Computed values

1. orthorhombic W3Mn (space group Cmmm, No. 65): r2SCAN+SOC net magnetization 0.59 μ_B/atom
2. rhombohedral SbAlF6 (space group R-3, No. 148): PBEsol lowest optical phonon frequency at Γ (imaginary shown as negative) 96.04 cm-1
3. NbTiMo2Si4 (space group Pm): r2SCAN+rVV10 density of electronic states g(E) within roughly 0.2 eV on either side of the Fermi level 0.502 states/eV per atom
4. monoclinic ordered Ba0.25Ca0.75ZnGe (space group C2/m, No. 12), under uniaxial strain of -1.6% in the [001] direction: r2SCAN distance from Ca to its farthest first-shell neighbor 3.414 angstrom, average Poisson strain 0.365 %
5. orthorhombic TiNbW2N4 (space group Pmm2, No. 25): MACE-MPA-0 (machine-learned potential) shear modulus (VRH average) 157.2 GPa, polycrystalline Young's modulus (Hill) 414.4 GPa, νH 0.318, vL (polycrystal) 7.101 km/s, isotropic aggregate VS 3.671 km/s, ΘD (elastic) 567.1 K
6. NbAu4 (space group I4/m), -0.8% uniaxial strain along [001]: HSE06 atomic volume 17.3 A^3/atom
7. triclinic Mg3Zn3S2Se2Te2 (space group P1, No. 1): r2SCAN ω_max(Γ) of the simulation cell 350.9 cm-1, mixing enthalpy with respect to Cm Zn3SSeTe and Cm Mg3SSeTe 21.31 meV/atom
8. tetragonal Ba2TlO3Br (space group P4/nmm, No. 129): GW (G₀W₀@PBE) computed direct gap Eg,dir 1.985 eV
9. rhombohedral CdCo3O4 (space group R-3m, No. 166): PBEsol (remark: not the ground state) density of electronic states g(E) within roughly 0.2 eV on either side of the Fermi level 1.193 states/eV per atom, spin polarization near EF -76.70 %, shear modulus (VRH average) 25.27 GPa, polycrystalline Young's modulus (Hill) 72.33 GPa, elastic constant C11 229.9 GPa, elastic constant C12 179.9 GPa
10. monoclinic InAl2As2P (space group Pm, No. 6): r2SCAN atomic volume 23.8 A^3/atom
11. rocksalt PbS: rVV10 ΔHf -0.70 eV/atom [observed: formation enthalpy = -99 kJ/mol (298 K)]
12. rhombohedral ordered GaTe0.5Se0.5 (space group R-3m, No. 166), +4.5% [11-20]/[1-100] shear strain: HSE06 computed E_gap 0.00 eV [observed: GaTe0.5Se0.5 (alloy, monoclinic, C2/m): band gap = 1.8 eV (nanostructure, photoluminescence)]
13. tetragonal ZrPdAg (space group I4mm, No. 107): PET-OMAD-S (machine-learned potential) ΔHf -0.48 eV/atom
14. hexagonal ThIn2F6 (space group P-62m, No. 189): PBEsol effective mass of electrons 0.55 m_e
15. orthorhombic Cu2ZnSiS4 (space group Pmn21, No. 31), under uniaxial strain of +0.75% in the [001] direction: r2SCAN a-axis lattice constant 7.299 angstrom, unit-cell parameter b 6.398 angstrom, c 6.161 angstrom, theoretical density 4.026 g/cm^3, average nearest-neighbor distance ⟨dNN⟩ 2.202 angstrom, minimum first-shell distance around Zn 2.322 angstrom [observed: Cu2ZnSiS4 (Pmn21): a = 7.437, b = 6.4, c = 6.139 Å (296 K, diffraction, on the paper's own axes); unstrained Cu2ZnSiS4 (orthorhombic wurtz-stannite, Pmn21): density = 3.94 g/cm³ (observed)]
16. orthorhombic Cs2CdSe2 (space group Ibam, No. 72): r2SCAN ΔHf -1.23 eV/atom
17. ScInSe2 (space group P63/mmc), +1% biaxial strain in the (0001) plane: r2SCAN lowest optical phonon frequency at Γ (imaginary shown as negative) 35.13 cm-1
18. orthorhombic V2O5 (space group Pmmn, No. 59), under uniaxial strain of +4.5% in the [010] direction: HSE06 (remark: doubtful: it relaxed to a cell whose proportions differ from the given one's by over 8%) atomic volume 13.6 A^3/atom [observed: unstrained V2O5 (Pmmn): volume = 12.65 Å³/atom (diffraction)]
19. GeSi3C6 (space group Cm), at 10 GPa: r2SCAN (remark: without LO-TO splitting) highest-frequency Γ mode without LO–TO splitting 1104 cm-1
20. YAlF6 (space group Fm-3m): PET-OMat-S (machine-learned potential) (remark: without LO-TO splitting) highest-frequency Γ mode without LO–TO splitting 638 cm-1
21. trigonal TiMoCN (space group P31m, No. 157): PET-OMAD-S (machine-learned potential) ΔHf -0.59 eV/atom
22. trigonal TlMgScCl6 (space group P312, No. 149): HSE06 atomic volume 29.6 A^3/atom
23. orthorhombic ordered GaP0.25As0.5Sb0.25 (space group Pmm2, No. 25): PBEsol (remark: doubtful: the gap is so narrow that the bands may be inverted) directional harmonic mean hole mass ⟨1/mh*⟩⁻¹ 0.056 m_e
24. trigonal ordered Mg0.125Cd0.875S0.125Se0.875 (space group P3m1, No. 156), (0001) in-plane biaxial strain of -1.5%: PBEsol energy difference ΔE with respect to the unstrained lattice 3.256 meV/atom, mean in-plane normal stress in the tension-positive convention -1.273 GPa
25. tetragonal FeRu3Pt4 (space group I4/mmm, No. 139): PBEsol (remark: not the ground state; doubtful) density of electronic states g(E) within roughly 0.4 eV on either side of the Fermi level 1.198 states/eV per atom, maximum site-projected spin moment 3.055 μB, mixing enthalpy with respect to P4/mmm FePt and P4/mmm RuPt 13.03 meV/atom
26. monoclinic CaPbCdO2ICl (space group Cm, No. 8): r2SCAN+rVV10 directional harmonic mean hole mass ⟨1/mh*⟩⁻¹ 1.200 m_e
27. cubic MgRuRhSi (space group F-43m, No. 216): PBEsol+DMFT largest long-lived d-shell local moment in the paramagnetic state 0.065 μB, largest instantaneous d-shell magnetic moment 1.361 μB, quasiparticle mass enhancement 1.117
28. orthorhombic RbAuSe (space group Cmcm, No. 63): MS2 atomic volume 32.9 A^3/atom [observed: volume = 31.76 Å³/atom (diffraction)]
29. orthorhombic TaSi (space group Pnma, No. 62), under uniaxial strain of -0.5% in the [001] direction: r2SCAN a-axis lattice constant 6.412 angstrom, unit-cell parameter b 3.831 angstrom, c 4.927 angstrom, theoretical density 11.47 g/cm^3, average nearest-neighbor distance ⟨dNN⟩ 2.489 angstrom, minimum first-shell distance around Ta 2.567 angstrom
30. orthorhombic Cs2MgI3Cl (space group Immm, No. 71): r2SCAN+D4 lowest optical phonon frequency at Γ (imaginary shown as negative) 27.20 cm-1, average ε∞ 3.113, directionally averaged long-wavelength refractive index 1.764
31. orthorhombic Ga3PAs2 (space group Pmm2, No. 25): r2SCAN lowest optical phonon frequency at Γ (imaginary shown as negative) 63.04 cm-1, orientation-averaged phonon thermal conductivity at 300 K 34.30 W/(m·K), κl,avg (300 K, no isotope scattering) 35.01 W/(m·K)
32. GaBP2 (space group R3m): MACE-MPA-0 (machine-learned potential) (remark: without LO-TO splitting) highest-frequency Γ mode without LO–TO splitting 550 cm-1